Calculated properties

With HSE06, we obtain for In2PAs [Pmn2_1] an atomic volume of 27.0 Å3/atom.
With PET-OMAD-S+D3(BJ) (machine-learned potential), we obtain for Cd2Zn3S3Se2 [Imm2] an atomic volume of 21.9 Å3/atom.
Calculations on HfTi2Ir2PdZnIn2 [Amm2] with MS-PBEl yield an atomic volume of 16.9 Å3/atom.
With r²SCAN, we obtain for LaNi3Zn2 [Cmcm] an atomic volume of 16.0 Å3/atom.
With r2SCAN+D3(BJ)-ATM, we obtain for NbSn2Se5S [Cm] an atomic volume of 25.5 Å3/atom.
Calculations on ScAg5 [Amm2] with SevenNet-l3i5 (machine-learned potential) yield an atomic volume of 18.4 Å3/atom.
As measured, HfO2 (P21/c) has a volume of 11.53 Å³/atom (diffraction). With GGA-PBEsol, we obtain for rutile hafnium oxide an atomic volume of 12.3 Å3/atom.
With PET-OMat-S+D3(BJ) (machine-learned potential), we obtain for In2Ga3As4Sb [Imm2] an atomic volume of 26.3 Å3/atom.
Calculations on Ti3Ir2NiGa3 [P-62m] with MACE-MPA-0 (machine-learned potential) yield an atomic volume of 14.7 Å3/atom.
Calculations on MnBe3Se4 [P-43m] with r²SCAN (remark: not the ground state) yield an atomic volume of 19.2 Å3/atom.
Calculations on Y5GaAl4 [P4/mmm] with r²SCAN yield an atomic volume of 23.2 Å3/atom.
With r²SCAN, we obtain for Hf2Nb3MoN6 [Amm2] an atomic volume of 10.8 Å3/atom.
With MACE-MPA-0 (machine-learned potential), we obtain for IrRh2NiAl4 [R-3m] an atomic volume of 13.3 Å3/atom.
With GGA-PBEsol, we obtain for Pd5Ag2CuAuSn3 [Cm] an atomic volume of 16.4 Å3/atom.
Measurements on CeScSi (I4/mmm) find a volume of 24.26 Å³/atom (diffraction). Calculations on CeScSi [I4/mmm] with GGA-PBEsol yield an atomic volume of 22.6 Å3/atom.
Experiment gives SnTe (Fm-3m) a volume of 31.11 Å³/atom (diffraction). With GGA-PBEsol, we obtain for cubic tin telluride an atomic volume of 30.9 Å3/atom.
Calculations on YNbN2O [Pmc2_1] with MACE-MPA-0 (machine-learned potential) yield an atomic volume of 13.5 Å3/atom.
With PET-OMat-S (machine-learned potential), we obtain for GaAl3N2Sb2 [Cmm2] an atomic volume of 19.2 Å3/atom.
Calculations on MnPdNiGa [I-4m2] with r²SCAN yield an atomic volume of 13.3 Å3/atom.
With PET-OMat-S (machine-learned potential), we obtain for SnGe5Si5C [Cm] an atomic volume of 21.1 Å3/atom.
Calculations on BaSr5O6 [C2/m] with GGA-PBEsol yield an atomic volume of 17.5 Å3/atom.
Calculations on TaW3Mo4Ru4Pt4 [Immm] with HSE06 yield an atomic volume of 14.8 Å3/atom.
Calculations on BeCdSeTe [P3m1] with GGA-PBEsol yield an atomic volume of 25.0 Å3/atom.
With mBEEF, we obtain for ZrIrSi [Pnma] an atomic volume of 15.7 Å3/atom.